{"formula": "ordered Sn0.5Ge0.5O", "sg": "Cmc21, no. 36", "xc": "HSE06@PBE", "computed smallest valence-to-conduction band gap at the same k-point [eV]": 2.910}
{"formula": "cadmium metastannate", "sg": "R32, no. 155", "case": "+1.6% equibiaxial strain in (11-20), other strain components zero", "xc": "DFT (PBEsol)", "conduction-band effective mass [m_0]": 0.13}
{"formula": "L12 TaIr3", "sg": "Pm-3m", "xc": "SevenNet-0 (machine-learned potential)", "remark": "without LO-TO splitting", "highest phonon wavenumber at q = 0 (without LO–TO splitting) [cm^-1]": 107}
{"formula": "WV2C3", "sg": "P-62c, no. 190", "case": "lattice parameters set to V2WN3 values", "xc": "DFT (PBEsol)", "computed E_g [eV]": 0.00}
{"formula": "AlInO3", "sg": "R-3c, no. 167", "case": "lattice parameters set to YAlO3 values", "xc": "PBE0@PBE", "computed smallest valence-to-conduction band gap at the same k-point [eV]": 4.146}
{"formula": "SbTe", "sg": "Fm-3m, no. 225", "case": "relaxed from the rocksalt structure", "xc": "DFT (LDA)", "bulk modulus [GPa]": 59}
{"formula": "ordered Al0.5In0.5N", "sg": "R-3m, no. 166", "case": "uniaxial strain ε = +1.5% along [0001]", "xc": "PET-OMat-S (machine-learned potential)", "volume [Å³/atom]": 10.8}
{"formula": "Mn2OSe", "sg": "R-3m, no. 166", "case": "under 5 GPa pressure", "xc": "DFT (PBE)", "density of states within about 0.2 eV of the Fermi energy [states/eV per atom]": 0.464, "average v_F [10⁵ m/s]": 3.408, "near-E_F spin polarization [%]": -14.52, "maximum local spin moment [μ_B]": 3.582}
{"formula": "layered hexagonal aluminium nitride", "case": "ε = +2.4% along [0001], all other strain components zero", "xc": "DFT (PBE)", "remark": "doubtful", "softest optical mode frequency at q = 0 (negative if unstable) [cm^-1]": -136.3}
{"formula": "Mg2BaSb2", "sg": "P-3m1, no. 164", "xc": "MACE-MPA-0 (machine-learned potential)", "volume [Å³/atom]": 32.7, "measured": "volume = 31.92 Å³/atom (diffraction)"}
{"formula": "HfZnAu2S4", "sg": "I-42m, no. 121", "xc": "DFT (r2SCAN)", "formation enthalpy [eV/atom]": -0.71}
{"formula": "TiNb3Li4", "sg": "Im-3m", "xc": "DFT (r2SCAN)", "density of states within about 0.2 eV of the Fermi energy [states/eV per atom]": 0.499}
{"formula": "Bi8Te9", "sg": "R-3m, no. 166", "xc": "PET-OMAD-S+D3(BJ) (machine-learned potential)", "volume [Å³/atom]": 31.6, "measured": "volume = 34.02 Å³/atom (diffraction)"}
{"formula": "CoRuMoTi3", "sg": "P4mm, no. 99", "case": "biaxially strained by -0.5% in the (001) plane", "xc": "RPBE", "magnetization M [μB per atom]": 0.06}
{"formula": "ordered Hf0.5Ti0.5O2", "sg": "P21/c, no. 14", "case": "uniaxial strain ε = -1% along [100]", "xc": "r2SCANh", "computed E_g [eV]": 3.47, "measured": "Hf0.5Ti0.5O2 (orthorhombic, Pbcn): optical gap = 3.42 eV (film, annealed, indirect allowed transition, XPS Hf:Ti 0.38:0.62, optical absorption)"}
{"formula": "AlCuAgPt", "sg": "Pmmm, no. 47", "case": "uniaxial strain ε = -1% along [010]", "xc": "DFT (r2SCAN)", "density of states within about 0.2 eV of the Fermi energy [states/eV per atom]": 0.350, "average v_F [10⁵ m/s]": 7.687, "total energy per atom referenced to zero strain [meV atom⁻¹]": 0.328, "longitudinal stress in uniaxial tension (+) or compression (−) [GPa]": -0.468}
{"formula": "Mo3TaS8", "sg": "P-6m2, no. 187", "xc": "PBE+D3(BJ)", "volume [Å³/atom]": 17.6}
{"formula": "lithium gallium sulfide", "sg": "P-3m1, no. 164", "case": "biaxially strained by -3% in the (0001) plane", "xc": "DFT (PBEsol)", "cell parameter a [Å]": 3.410, "c-axis lattice parameter [Å]": 6.099, "ρ [g/cm³]": 3.807, "mean distance to the closest neighbouring atom [Å]": 2.456, "minimum first-shell coordination distance d_min of S [Å]": 2.420, "longest S–X distance (X = first-shell neighbor) [Å]": 2.563, "measured": "unstrained LiGaS2 (Pna21): density = 2.94 g/cm³ (calculated X-ray density)"}
{"formula": "ordered CdSe0.25Te0.75", "sg": "Cm, no. 8", "xc": "HSE06@PBE", "computed E_g [eV]": 1.14}
{"formula": "zinc telluride", "sg": "P6422, no. 181", "xc": "Stillinger-Weber (force field)", "remark": "doubtful: it relaxed to a cell whose proportions differ from the given one's by over 8%", "softest optical mode frequency at q = 0 (negative if unstable) [cm^-1]": 58.48}
{"formula": "ordered In0.75Ga0.25N", "sg": "Pm, no. 6", "xc": "DFT (PBE)", "ρ [g/cm³]": 6.531, "mean distance to the closest neighbouring atom [Å]": 2.075, "cell parameter a [Å]": 5.658, "unit cell dimension b [Å]": 3.484, "c-axis lattice parameter [Å]": 6.065, "cell angle beta (conventional cell) [°]": 90.07}
{"formula": "O3-sodium cobalt oxide", "sg": "R-3m, no. 166", "case": "uniaxial strain ε = +2% along [1-100]", "xc": "TASK", "remark": "doubtful: the result may have an error that comes from the set-up or the analysis", "conduction-band effective mass [m_0]": 1.53}
{"formula": "ordered GeSe0.5Te0.5", "sg": "P21/m, no. 11", "xc": "GW (G₀W₀@PBE)", "computed E_g [eV]": 0.41}
{"formula": "ordered MoS0.5Se0.75Te0.75", "sg": "Pm, no. 6", "xc": "PBE+D3(BJ)", "minimum first-shell coordination distance d_min of Se [Å]": 2.515, "longest Se–X distance (X = first-shell neighbor) [Å]": 2.635}